DFT results

Compound	Space group	experiment	Theory	Remark	Result
Ca2TiMnO6	P4/mmm	-	r2SCAN	not the ground state	magnetic moment 0.30 μB/atom
trigonal NbMoN₂	P3m1	-	LDA	doubtful: it includes the strain energy of another functional's geometry	formation energy -1.15 eV/atom
MgCuAl4O8	F-43m	-	PBEsol	-	formation energy -2.73 eV/atom
fluorite-type CoSi2	Fm-3m	volume 12.87 Å³/atom (diffraction)	LDA	-	volume 12.2 Å³/atom